First-principles data

| compound | space group | case | functional | volume [Å³/atom] | expt. |
|---|---|---|---|---|---|
| PdIrCo2Si4 | Pm | 1 + 1 superlattice | PET-OMat-S (machine-learned potential) | 13.2 | - |
| WMoNi6 | P-6m2 | - | DFT-PBE | 12.0 | - |
| Zr2NbNiSi4 | Pm | - | DFT-PBE | 15.9 | - |
| Ga2NP | #156 | - | PET-MAD-S 1.6 (machine-learned potential) | 15.6 | - |
| BaSrHfZrO6 | P4mm | 1 + 1 superlattice | DFT-PBEsol | 14.3 | - |
| HfSnS3Se | P3m1 | - | PBE+D3(BJ) | 22.9 | - |
| HfMoN2 | P-6m2 | - | DFT-PBE | 11.0 | - |
| CdMg3S4 | #8 | - | DFT (r2SCAN) | 23.3 | - |
| 4H hexagonal silver | - | - | EAM (force field) | 17.2 | volume 18.04 Å³/atom (diffraction) |
| In2GaP3 | #156 | - | DFT-PBEsol | 23.6 | - |
| Si3Ge3Sn2 | Pc | 2 + 2 superlattice | MACE-MPA-0 (machine-learned potential) | 25.1 | - |
| AgGaSeS | P-4 | 2 + 2 superlattice | PET-MAD-S 1.6 (machine-learned potential) | 23.1 | - |
| CsSnCl2Br perovskite | #123 | - | DFT-PBEsol | 35.4 | - |
| Al2InGaP2As2 | #160 | 2:2 superlattice | GFN1-xTB (tight binding) | 22.9 | - |
| InI | Cmcm | - | DFT-PBEsol | 34.7 | volume 37.35 Å³/atom (diffraction) |
| CuPt | P4/nmm | 2 + 2 superlattice | PET-MAD-S 1.6 (machine-learned potential) | 13.5 | - |